Computed values

| Compound | Symmetry | Theory | Result | observed |
|---|---|---|---|---|
| YCuRh$_2$C | No. 123 | PET-OMat-S (machine-learned potential) | elastic tensor component C$_{44}$ 15.01 GPa; Poisson's ratio (Voigt–Reuss–Hill average) 0.417; v$_L$ (polycrystal) 4.896 km/s; isotropic aggregate V$_S$ 1.848 km/s; Debye temperature from elastic constants 256.6 K | - |
| HfNbN$_2$ | No. 164 | SevenNet-0 (machine-learned potential) | elastic tensor component C$_{44}$ 119.6 GPa; Poisson's ratio (Voigt–Reuss–Hill average) 0.345; v$_L$ (polycrystal) 6.309 km/s; isotropic aggregate V$_S$ 3.068 km/s; Debye temperature from elastic constants 456.7 K | - |
| Al2PAs | I-42d | GFN1-xTB (tight binding) | elastic tensor component C$_{44}$ 45.86 GPa; Poisson's ratio (Voigt–Reuss–Hill average) 0.288; empirical-model Hv 5.110 GPa; v$_L$ (polycrystal) 6.065 km/s; isotropic aggregate V$_S$ 3.307 km/s; Debye temperature from elastic constants 395.2 K | - |
| LuSc2S3 | P-3m1 | PET-OMat-S (machine-learned potential) | elastic tensor component C$_{44}$ 70.03 GPa; Poisson's ratio (Voigt–Reuss–Hill average) 0.330; v$_L$ (polycrystal) 5.250 km/s; isotropic aggregate V$_S$ 2.645 km/s; Debye temperature from elastic constants 334.5 K | - |
| Ti$_6$As | No. 162 | PET-OMAD-S (machine-learned potential) | elastic tensor component C$_{44}$ 46.65 GPa; Poisson's ratio (Voigt–Reuss–Hill average) 0.359; v$_L$ (polycrystal) 5.460 km/s; isotropic aggregate V$_S$ 2.559 km/s; Debye temperature from elastic constants 327.8 K | - |
| CaTaN2 | R-3m | PET-MAD-S 1.6 (machine-learned potential) | elastic tensor component C$_{44}$ 135.2 GPa; Poisson's ratio (Voigt–Reuss–Hill average) 0.223; v$_L$ (polycrystal) 6.818 km/s; isotropic aggregate V$_S$ 4.070 km/s; Debye temperature from elastic constants 583.9 K | - |
| Ba$_2$ZnCu | No. 123 | PET-MAD-S 1.6 (machine-learned potential) | elastic tensor component C$_{44}$ 13.34 GPa; Poisson's ratio (Voigt–Reuss–Hill average) 0.267; v$_L$ (polycrystal) 2.870 km/s; isotropic aggregate V$_S$ 1.617 km/s; Debye temperature from elastic constants 169.3 K | - |
| YHfPt$_4$Zn$_2$ | No. 187 | PET-OMat-S (machine-learned potential) | elastic tensor component C$_{44}$ 38.98 GPa; Poisson's ratio (Voigt–Reuss–Hill average) 0.347; v$_L$ (polycrystal) 3.858 km/s; isotropic aggregate V$_S$ 1.866 km/s; Debye temperature from elastic constants 237.7 K | - |
| Ni$_2$Sn | No. 129 | MACE-MPA-0 (machine-learned potential) | elastic tensor component C$_{44}$ 15.06 GPa; Poisson's ratio (Voigt–Reuss–Hill average) 0.396; v$_L$ (polycrystal) 4.361 km/s; isotropic aggregate V$_S$ 1.812 km/s; Debye temperature from elastic constants 249.2 K | - |
| TaAuAl | I4mm | PET-OMAD-S (machine-learned potential) | elastic tensor component C$_{44}$ 96.57 GPa; Poisson's ratio (Voigt–Reuss–Hill average) 0.346; v$_L$ (polycrystal) 4.199 km/s; isotropic aggregate V$_S$ 2.039 km/s; Debye temperature from elastic constants 269.4 K | - |
| NiAlSb | F-43m | PBEsol | elastic tensor component C$_{44}$ 49.62 GPa; Poisson's ratio (Voigt–Reuss–Hill average) 0.315; v$_L$ (polycrystal) 5.153 km/s; isotropic aggregate V$_S$ 2.679 km/s; Debye temperature from elastic constants 346.1 K | - |
| AgGaTe2 | I-42d | PET-OMAD-S (machine-learned potential) | elastic tensor component C$_{44}$ 23.30 GPa; Γ-point frequency of the computational cell's topmost phonon branch 198.8 1/cm; Poisson's ratio (Voigt–Reuss–Hill average) 0.332; v$_L$ (polycrystal) 3.397 km/s; isotropic aggregate V$_S$ 1.702 km/s; Debye temperature from elastic constants 182.9 K | longitudinal speed of sound = 2.99 km/s, Debye temperature = 212 K (chalcopyrite) |
| Ag2IrNiCu2Al2 | P-4m2 | PET-OMat-S (machine-learned potential) | elastic tensor component C$_{44}$ 50.03 GPa; Poisson's ratio (Voigt–Reuss–Hill average) 0.386; v$_L$ (polycrystal) 4.416 km/s; isotropic aggregate V$_S$ 1.900 km/s; Debye temperature from elastic constants 264.9 K | - |
| Ca3Ag2Zn2P4 | P-3m1 | HSE06 | elastic tensor component C$_{44}$ 35.33 GPa; Poisson's ratio (Voigt–Reuss–Hill average) 0.252; v$_L$ (polycrystal) 5.282 km/s; isotropic aggregate V$_S$ 3.042 km/s; Debye temperature from elastic constants 367.6 K | - |
| Ti$_3$MoAl$_2$ | No. 123 | PET-MAD-S 1.6 (machine-learned potential) | elastic tensor component C$_{44}$ 71.33 GPa; Poisson's ratio (Voigt–Reuss–Hill average) 0.289; v$_L$ (polycrystal) 6.281 km/s; isotropic aggregate V$_S$ 3.424 km/s; Debye temperature from elastic constants 450.4 K | - |
| CdInPSe | No. 160 | PET-OMAD-S (machine-learned potential) | elastic tensor component C$_{44}$ 19.50 GPa; Poisson's ratio (Voigt–Reuss–Hill average) 0.322; v$_L$ (polycrystal) 4.096 km/s; isotropic aggregate V$_S$ 2.098 km/s; Debye temperature from elastic constants 234.1 K | - |